Computed values

Co9PtNi2 (P4/mmm), +3% biaxial strain in the (001) plane; LDA; magnetic moment 1.4 Bohr magnetons per atom
Heusler Co₂MnGa; r²SCAN; magnetic moment 1.1 Bohr magnetons per atom; vs expt.: saturation moment per atom = 1.01 μB (L21, spontaneous magnetisation at 4.2 or 5 K)
hexagonal KMnZn₃F₉ (P6̄c2, hexagonal); r²SCAN; magnetic moment 0.4 Bohr magnetons per atom
monoclinic LaMn₆CoO₁₂ (C2/m, monoclinic); r²SCAN; magnetic moment 1.2 Bohr magnetons per atom
cubic perovskite SrFeO3 (Pm-3m), spins ferromagnetic; GGA-PBEsol; magnetic moment 0.7 Bohr magnetons per atom; vs expt.: SrFeO3 (Pm-3m): saturation moment per atom = 0.7 μB (in a saturating field, 4 K, pulsed-field magnetization along [111])
ZnMnSSe (R3m); r²SCAN; magnetic moment 0.0 Bohr magnetons per atom
monoclinic Bi₂RuFeO₆ (C2/m, monoclinic), at 4.5 gigapascals; r²SCAN+rVV10; magnetic moment 0.6 Bohr magnetons per atom
monoclinic WTi₃O₈ (C2/m, monoclinic); r²SCAN; magnetic moment 0.2 Bohr magnetons per atom
CdMnTi2O6 (R3); r²SCAN; magnetic moment 0.5 Bohr magnetons per atom
hexagonal Ti₄CrAlN₂ (P6̄m2, hexagonal); r²SCAN; magnetic moment 0.4 Bohr magnetons per atom
Ni2MnIn (Fm-3m); optB86b-vdW; magnetic moment 1.0 Bohr magnetons per atom; vs expt.: saturation moment per atom = 1.143 μB (low-temperature magnetization)
VPtSSe3 (P3m1); LDA; magnetic moment 0.2 Bohr magnetons per atom
tetragonal Rb₅Fe₂VO₆ (I4̄2d, tetragonal); r²SCAN; magnetic moment 0.4 Bohr magnetons per atom
tetragonal CuFe₂Co₂Ni₇ (P4̄m2, tetragonal), shear strain of +3.38% between the [110] and [001] directions; GGA-PBEsol; magnetic moment 1.0 Bohr magnetons per atom
monoclinic nickel phosphorus trisulfide (NiPS₃) (C2/m, monoclinic), (001) biaxial strain, ε = -0.75%; rVV10; magnetic moment 0.0 Bohr magnetons per atom
FeGaO₂Cl₂, sheet; HSE; magnetic moment 0.0 Bohr magnetons per atom